According to Boltzmann equation in the hybrid HSE06, Be2PbSiAs4 (space group I-4) (temperature: 300) has a mean lattice thermal conductivity at 300 K by the Boltzmann equation in HSE06 of 25.22 W/(m K), a lattice thermal conductivity in its worst direction at 300 K by the Boltzmann equation in HSE06 of 21.66 W/(m K), a ratio of the best direction's lattice thermal conductivity to the worst's at 300 K by the Boltzmann equation in HSE06 of 1.25, a mean width of the phonons, as a share of their frequency, at 300 K by the Boltzmann equation in HSE06 of 0.39 % and a share of the lattice thermal conductivity that is tunnelling between modes at 300 K by the Boltzmann equation in HSE06 of 0.14 %.
At the Boltzmann equation in the hybrid HSE06 level, La4O4Se2S (space group Amm2) (temperature: 300) shows a mean lattice thermal conductivity at 300 K by the Boltzmann equation in HSE06 of 3.69 W/(m K), a lattice thermal conductivity in its worst direction at 300 K by the Boltzmann equation in HSE06 of 2.03 W/(m K), a ratio of the best direction's lattice thermal conductivity to the worst's at 300 K by the Boltzmann equation in HSE06 of 2.56, a mean width of the phonons, as a share of their frequency, at 300 K by the Boltzmann equation in HSE06 of 2.27 % and a share of the lattice thermal conductivity that is tunnelling between modes at 300 K by the Boltzmann equation in HSE06 of 6.59 %.
According to Boltzmann equation in the hybrid HSE06, β-Sr2SiO4 (temperature: 300) has a mean lattice thermal conductivity at 300 K by the Boltzmann equation in HSE06 of 1.67 W/(m K), a lattice thermal conductivity in its worst direction at 300 K by the Boltzmann equation in HSE06 of 1.40 W/(m K), a ratio of the best direction's lattice thermal conductivity to the worst's at 300 K by the Boltzmann equation in HSE06 of 1.47, a mean width of the phonons, as a share of their frequency, at 300 K by the Boltzmann equation in HSE06 of 3.54 % and a share of the lattice thermal conductivity that is tunnelling between modes at 300 K by the Boltzmann equation in HSE06 of 25.92 %.
At the Boltzmann equation in the hybrid HSE06 level, chalcopyrite BeSiAs2 (temperature: 300) shows a mean lattice thermal conductivity at 300 K by the Boltzmann equation in HSE06 of 138.33 W/(m K), a lattice thermal conductivity in its worst direction at 300 K by the Boltzmann equation in HSE06 of 137.28 W/(m K), a ratio of the best direction's lattice thermal conductivity to the worst's at 300 K by the Boltzmann equation in HSE06 of 1.02, a mean width of the phonons, as a share of their frequency, at 300 K by the Boltzmann equation in HSE06 of 0.19 % and a share of the lattice thermal conductivity that is tunnelling between modes at 300 K by the Boltzmann equation in HSE06 of 0.37 %.
According to Boltzmann equation in the hybrid HSE06, Ag2InGaO4 (space group P2/m) (temperature: 300) has a mean lattice thermal conductivity at 300 K by the Boltzmann equation in HSE06 of 13.88 W/(m K), a lattice thermal conductivity in its worst direction at 300 K by the Boltzmann equation in HSE06 of 9.17 W/(m K), a ratio of the best direction's lattice thermal conductivity to the worst's at 300 K by the Boltzmann equation in HSE06 of 2.36, a mean width of the phonons, as a share of their frequency, in HSE06 at 300 K of 2.1 % and a share of the lattice thermal conductivity that is tunnelling between modes in HSE06 at 300 K of 1.84 %.
In the lab, SnO2 (P42/mnm) shows a thermal conductivity of 30.3 W/(m K) (ceramic, 311 K, 98% SnO2, bulk density 6.62 g/cm3). According to Boltzmann equation in the hybrid HSE06, cassiterite (SnO2) (temperature: 300) has a mean lattice thermal conductivity at 300 K by the Boltzmann equation in HSE06 of 46.87 W/(m K), a lattice thermal conductivity in its worst direction at 300 K by the Boltzmann equation in HSE06 of 39.69 W/(m K), a ratio of the best direction's lattice thermal conductivity to the worst's at 300 K by the Boltzmann equation in HSE06 of 1.54, a mean width of the phonons, as a share of their frequency, at 300 K by the Boltzmann equation in HSE06 of 0.69 % and a share of the lattice thermal conductivity that is tunnelling between modes at 300 K by the Boltzmann equation in HSE06 of 0.36 %.
According to Boltzmann equation in the hybrid HSE06, Zn2Pd3O8 (space group C2/m) (temperature: 300) has a mean lattice thermal conductivity at 300 K by the Boltzmann equation in HSE06 of 12.15 W/(m K), a lattice thermal conductivity in its worst direction at 300 K by the Boltzmann equation in HSE06 of 6.20 W/(m K), a ratio of the best direction's lattice thermal conductivity to the worst's at 300 K by the Boltzmann equation in HSE06 of 2.63, a mean width of the phonons, as a share of their frequency, at 300 K by the Boltzmann equation in HSE06 of 1.78 % and a share of the lattice thermal conductivity that is tunnelling between modes at 300 K by the Boltzmann equation in HSE06 of 2.70 %.
According to Boltzmann equation in the hybrid HSE06, LaBiMn4O12 (space group P-31m) (temperature: 300) (remark: without scattering by spins) has a mean lattice thermal conductivity at 300 K by the Boltzmann equation in HSE06 of 9.03 W/(m K), a lattice thermal conductivity in its worst direction at 300 K by the Boltzmann equation in HSE06 of 5.08 W/(m K) and a ratio of the best direction's lattice thermal conductivity to the worst's at 300 K by the Boltzmann equation in HSE06 of 2.17.
According to Boltzmann equation in the hybrid HSE06, Bi2NiMnO6 (space group C2/c) (temperature: 300) (remark: without scattering by spins) has a mean lattice thermal conductivity at 300 K by the Boltzmann equation in HSE06 of 2.34 W/(m K), a lattice thermal conductivity in its worst direction at 300 K by the Boltzmann equation in HSE06 of 2.28 W/(m K) and a ratio of the best direction's lattice thermal conductivity to the worst's at 300 K by the Boltzmann equation in HSE06 of 1.04.
According to Boltzmann equation in the hybrid HSE06, Sc4C3 (space group I-43d) (temperature: 300) has a mean lattice thermal conductivity at 300 K by the Boltzmann equation in HSE06 of 11.76 W/(m K), a lattice thermal conductivity in its worst direction at 300 K by the Boltzmann equation in HSE06 of 11.76 W/(m K), a ratio of the best direction's lattice thermal conductivity to the worst's at 300 K by the Boltzmann equation in HSE06 of 1.00 and a mean width of the phonons, as a share of their frequency, at 300 K by the Boltzmann equation in HSE06 of 0.97 %.
According to Boltzmann equation in the hybrid HSE06, Ni3SeO6 (space group R3) (temperature: 300, grain: 20) (remark: without scattering by spins) has a mean lattice thermal conductivity at 300 K by the Boltzmann equation in HSE06 of 12.25 W/(m K), a lattice thermal conductivity in its worst direction at 300 K by the Boltzmann equation in HSE06 of 11.90 W/(m K), a ratio of the best direction's lattice thermal conductivity to the worst's at 300 K by the Boltzmann equation in HSE06 of 1.04 and a mean lattice thermal conductivity in HSE06 at 300 K in grains of 20 nm of 4.06 W/(m K).
According to Boltzmann equation in the hybrid HSE06, Ag2InGaS4 (space group I-4) (temperature: 300) has a mean lattice thermal conductivity at 300 K by the Boltzmann equation in HSE06 of 1.35 W/(m K), a lattice thermal conductivity in its worst direction at 300 K by the Boltzmann equation in HSE06 of 1.28 W/(m K), a ratio of the best direction's lattice thermal conductivity to the worst's at 300 K by the Boltzmann equation in HSE06 of 1.08 and a mean width of the phonons, as a share of their frequency, at 300 K by the Boltzmann equation in HSE06 of 3.31 %.
According to Boltzmann equation in the hybrid HSE06, Mg3Se2S (space group P-3m1) (temperature: 300) has a mean lattice thermal conductivity at 300 K by the Boltzmann equation in HSE06 of 4.33 W/(m K), a lattice thermal conductivity in HSE06 at 300 K in the worst direction of 4.21 W/(m K), a ratio of the lattice thermal conductivity in HSE06 at 300 K in the best direction to that in the worst of 1.04, a mean width of the phonons, as a share of their frequency, in HSE06 at 300 K of 2.9 % and a share of the lattice thermal conductivity that is tunnelling between modes at 300 K by the Boltzmann equation in HSE06 of 5.95 %.
According to Boltzmann equation in the hybrid HSE06, BaZn2O3 (space group Immm) (temperature: 300) has a mean lattice thermal conductivity at 300 K by the Boltzmann equation in HSE06 of 3.85 W/(m K), a lattice thermal conductivity in its worst direction at 300 K by the Boltzmann equation in HSE06 of 3.73 W/(m K), a ratio of the best direction's lattice thermal conductivity to the worst's at 300 K by the Boltzmann equation in HSE06 of 1.10, a mean width of the phonons, as a share of their frequency, at 300 K by the Boltzmann equation in HSE06 of 5.05 % and a share of the lattice thermal conductivity that is tunnelling between modes at 300 K by the Boltzmann equation in HSE06 of 11.03 %.
As measured, BiFeO3 (R3c) has a thermal conductivity of 2.17 W/(m K) (295 K, optothermal Raman thermometry). At the Boltzmann equation in the hybrid HSE06 level, R-phase BiFeO3 (temperature: 300) (remark: without scattering by spins) shows a mean lattice thermal conductivity at 300 K by the Boltzmann equation in HSE06 of 3.40 W/(m K), a lattice thermal conductivity in its worst direction at 300 K by the Boltzmann equation in HSE06 of 3.13 W/(m K) and a ratio of the best direction's lattice thermal conductivity to the worst's at 300 K by the Boltzmann equation in HSE06 of 1.13.
According to Boltzmann equation in the hybrid HSE06, Zn2Al2O5 (space group R3m) (temperature: 300) has a mean lattice thermal conductivity at 300 K by the Boltzmann equation in HSE06 of 15.40 W/(m K), a lattice thermal conductivity in its worst direction at 300 K by the Boltzmann equation in HSE06 of 11.19 W/(m K), a ratio of the best direction's lattice thermal conductivity to the worst's at 300 K by the Boltzmann equation in HSE06 of 1.57, a mean width of the phonons, as a share of their frequency, at 300 K by the Boltzmann equation in HSE06 of 2.08 % and a share of the lattice thermal conductivity that is tunnelling between modes at 300 K by the Boltzmann equation in HSE06 of 2.92 %.
According to Boltzmann equation in the hybrid HSE06+D3, BiSe2 (space group C2/m) (temperature: 300) (remark: relaxed again to a volume 9% smaller than its try's) has a mean lattice thermal conductivity at 300 K by the Boltzmann equation in HSE06 of 1.08 W/(m K), a lattice thermal conductivity in its worst direction at 300 K by the Boltzmann equation in HSE06 of 0.617 W/(m K), a ratio of the best direction's lattice thermal conductivity to the worst's at 300 K by the Boltzmann equation in HSE06 of 2.59, a mean width of the phonons, as a share of their frequency, at 300 K by the Boltzmann equation in HSE06 of 3.55 % and a share of the lattice thermal conductivity that is tunnelling between modes at 300 K by the Boltzmann equation in HSE06 of 12.94 %.
Experiment gives Cu3NbS4 (P-43m) a thermal conductivity of 2.71 W/(m K) (polycrystal, 323 K, laser flash). At the Boltzmann equation in the hybrid HSE06 level, sulvanite-type Cu3NbS4 (temperature: 300) shows a mean lattice thermal conductivity at 300 K by the Boltzmann equation in HSE06 of 3.90 W/(m K), a lattice thermal conductivity in its worst direction at 300 K by the Boltzmann equation in HSE06 of 3.90 W/(m K), a ratio of the best direction's lattice thermal conductivity to the worst's at 300 K by the Boltzmann equation in HSE06 of 1.00, a mean width of the phonons, as a share of their frequency, at 300 K by the Boltzmann equation in HSE06 of 2.95 % and a share of the lattice thermal conductivity that is tunnelling between modes at 300 K by the Boltzmann equation in HSE06 of 2.99 %.
At the Boltzmann equation in the hybrid HSE06+D3 level, MoTeS (space group P-3m1) (temperature: 300) (remark: relaxed again to a volume 10% smaller than its try's) shows a mean lattice thermal conductivity at 300 K by the Boltzmann equation in HSE06 of 32.63 W/(m K), a lattice thermal conductivity in its worst direction at 300 K by the Boltzmann equation in HSE06 of 3.77 W/(m K), a ratio of the best direction's lattice thermal conductivity to the worst's at 300 K by the Boltzmann equation in HSE06 of 12.47, a mean width of the phonons, as a share of their frequency, at 300 K by the Boltzmann equation in HSE06 of 0.20 % and a share of the lattice thermal conductivity that is tunnelling between modes at 300 K by the Boltzmann equation in HSE06 of 0.00 %.
At the Boltzmann equation in the hybrid HSE06 level, ilmenite-type MgGeO3 (space group R-3) (temperature: 300) shows a mean lattice thermal conductivity at 300 K by the Boltzmann equation in HSE06 of 16.34 W/(m K), a lattice thermal conductivity in its worst direction at 300 K by the Boltzmann equation in HSE06 of 13.98 W/(m K), a ratio of the best direction's lattice thermal conductivity to the worst's at 300 K by the Boltzmann equation in HSE06 of 1.25, a mean width of the phonons, as a share of their frequency, at 300 K by the Boltzmann equation in HSE06 of 1.21 % and a share of the lattice thermal conductivity that is tunnelling between modes at 300 K by the Boltzmann equation in HSE06 of 2.30 %.
When CdTe (F-43m) is measured, the thermal conductivity is 6.3 W/(m K) (cubic, 300 K). According to Boltzmann equation in the hybrid HSE06, zinc-blende CdTe (space group F-43m) (temperature: 300) has a mean lattice thermal conductivity at 300 K by the Boltzmann equation in HSE06 of 6.84 W/(m K), a lattice thermal conductivity in its worst direction at 300 K by the Boltzmann equation in HSE06 of 6.84 W/(m K), a ratio of the best direction's lattice thermal conductivity to the worst's at 300 K by the Boltzmann equation in HSE06 of 1.00 and a mean width of the phonons, as a share of their frequency, at 300 K by the Boltzmann equation in HSE06 of 2.20 %.
According to Boltzmann equation in the hybrid HSE06, NiSO4 (space group Cmcm) (temperature: 300) (remark: without scattering by spins) has a mean lattice thermal conductivity at 300 K by the Boltzmann equation in HSE06 of 7.89 W/(m K), a lattice thermal conductivity in its worst direction at 300 K by the Boltzmann equation in HSE06 of 6.58 W/(m K) and a ratio of the best direction's lattice thermal conductivity to the worst's at 300 K by the Boltzmann equation in HSE06 of 1.43.
According to Boltzmann equation in the hybrid HSE06, BaGeTeO6 (space group P312) (temperature: 300) has a mean lattice thermal conductivity at 300 K by the Boltzmann equation in HSE06 of 8.03 W/(m K), a lattice thermal conductivity in its worst direction at 300 K by the Boltzmann equation in HSE06 of 4.26 W/(m K), a ratio of the best direction's lattice thermal conductivity to the worst's at 300 K by the Boltzmann equation in HSE06 of 2.33, a mean width of the phonons, as a share of their frequency, at 300 K by the Boltzmann equation in HSE06 of 1.10 % and a share of the lattice thermal conductivity that is tunnelling between modes at 300 K by the Boltzmann equation in HSE06 of 2.21 %.
At the Boltzmann equation in the hybrid HSE06 level, spinel CoCr2O4 (space group Fd-3m) (temperature: 300) (remark: without scattering by spins) shows a mean lattice thermal conductivity at 300 K by the Boltzmann equation in HSE06 of 54.83 W/(m K), a lattice thermal conductivity in its worst direction at 300 K by the Boltzmann equation in HSE06 of 54.83 W/(m K) and a ratio of the best direction's lattice thermal conductivity to the worst's at 300 K by the Boltzmann equation in HSE06 of 1.00.